Calculated properties

Task: estimate the r2SCAN meta-GGA result for NbTaTiSi$_{3}$ [I4mm, no. 107].
Answer: D(E) averaged from about 0.2 eV below to about 0.2 eV above E$_{F}$ 0.587 states/eV per atom

Q: What does DFT-LDA give for β-tin Ge (remark: doubtful: it includes the strain energy of another functional's geometry)?
A: The relative energy ΔE vs. the lonsdaleite-type polymorph is 157.5 meV atom⁻¹.

Task: estimate the SevenNet-0 (machine-learned potential) result for ErVC2 [R-3m].
Answer: mean atomic volume 12 A^3/atom

Q: What does DFT (PBEsol) give for Ag2PbTe3 [Cc]?
A: The mean atomic volume is 33 A^3/atom.

Q: What does DFT (PBEsol) give for L12 TiPd3 [Pm-3m] (on the lattice of TiZn3)?
A: The average nearest-neighbor distance ⟨d$_{NN}$⟩ is 2.729 Å and the average nearest-neighbor distance at the 12-coordinate Pd site is 2.729 Å.

Q: What does DFT (PBE) give for ordered CdS$_{0.5}$Se$_{0.5}$ [R3m, no. 160] ([11-20], [0001] shear strain component = +5.4%) (remark: doubtful: the differences between the cells may be largely numerical noise or rounding)?
A: The electron effective mass is 0.08 m₀.

Q: What does DFT (PBEsol) give for FeMgO$_{3}$ [R-3, no. 148]?
A: The magnetization M is 0.4 μ_B/atom.

Task: estimate the PET-OMat-S (machine-learned potential) result for δ-AuSn [P63/mmc].
Answer: C44 20.48 GPa, isotropic Poisson ratio (VRH) 0.369, longitudinal sound speed in the polycrystalline material 2.901 km s⁻¹, isotropic aggregate V$_{S}$ 1.323 km s⁻¹ and Θ$_{D}$ (elastic) 154.2 K
In experiments on AuSn (P63/mmc), the Poisson's ratio is 0.3 (hexagonal, resonance).

Task: estimate the PBE+D3 result for BiSb [F-43m, no. 216].
Answer: D(E) averaged from about 0.2 eV below to about 0.2 eV above E$_{F}$ 0.509 states/eV per atom and relative energy E$_{rel}$ (reference: R3m structure) 314.3 meV atom⁻¹

Q: What does r2SCAN meta-GGA give for Pt$_{2}$FeRe [Pmmm, no. 47] (remark: not the ground state)?
A: The D(E) averaged from about 0.4 eV below to about 0.4 eV above E$_{F}$ is 0.827 states/eV per atom and the maximum local spin moment is 3.145 μ_B.

Task: estimate the DFT (PBEsol) result for TaLiO$_{3}$ [R-3c, no. 167] (pressurized to 12 GPa).
Answer: mean atomic volume 10 A^3/atom
In experiments on TaLiO3 (R3c) at ambient pressure, the volume is 10.57 Å³/atom (293 K, diffraction).

Q: What does SevenNet-l3i5 (machine-learned potential) give for AlNiIrRu [R3m, no. 160]?
A: The E$_{form}$ is -0.2 eV per atom.

Task: estimate the MACE-MPA-0 (machine-learned potential) result for Zn$_{5}$Ni$_{5}$CdCa [P3m1, no. 156].
Answer: mean atomic volume 15 A^3/atom

Task: estimate the MACE-MPA-0 (machine-learned potential) result for FeAg [P4/mmm].
Answer: B$_{0}$ 131 GPa

Q: What does DFT (PBEsol) give for Sb$_{2}$CoFeO$_{6}$ [R3, no. 146]?
A: The mass density is 6.607 g/cc, the average nearest-neighbor distance ⟨d$_{NN}$⟩ is 1.960 Å, the lattice parameter along the a axis is 5.423 Å, the unit-cell edge length c is 13.45 Å and the average nearest-neighbor distance at the 6-coordinate Co site is 1.916 Å.

Q: What does r2SCAN+D4 give for ordered Cd$_{0.5}$Hg$_{0.5}$S [P-4m2, no. 115]?
A: The electron effective mass is 0.08 m₀.

Q: What does revPBE give for alpha-NaAlO2 [R-3m] (+1% uniaxial strain along [1-100]) (remark: doubtful)?
A: The harmonic average of the effective mass of holes over crystal directions is 2.455 m₀.

Task: estimate the BLYP result for NaSbTe$_{2}$ [P3m1, no. 156].
Answer: E$_{form}$ -0.5 eV per atom

Task: estimate the r2SCAN meta-GGA result for Cu$_{5}$IrWTi$_{3}$ [Amm2, no. 38].
Answer: longest center-to-vertex distance in the Cu coordination polyhedron 3.105 Å

Task: estimate the DFT (PBEsol) result for NbWSe4 [P-6m2] (-2.4% biaxial strain in the (0001) plane).
Answer: D(E) averaged from about 0.2 eV below to about 0.2 eV above E$_{F}$ 0.485 states/eV per atom

Task: estimate the rev-vdW-DF2 result for MnBiS$_{3}$ [C2/m, no. 12] ((010) plane strained biaxially by +1.5%) (remark: doubtful).
Answer: harmonic average of the effective mass of holes over crystal directions 0.910 m₀

Task: estimate the DFT (PBEsol) result for TiWN2 [P-6m2] (-1% biaxial strain in the (0001) plane).
Answer: mean atomic volume 10 A^3/atom

Q: What does r2SCAN meta-GGA give for AlGaIn2S6 [P-6m2]?
A: The computed smallest direct gap is 0.851 eV.

Q: What does PBE+D3(BJ) give for W$_{2}$NbTaS$_{8}$ [P1, no. 1] ((100) plane strained biaxially by -2%) (remark: doubtful: it relaxed to a cell whose proportions differ from the given one's by over 8%)?
A: The mean atomic volume is 17 A^3/atom.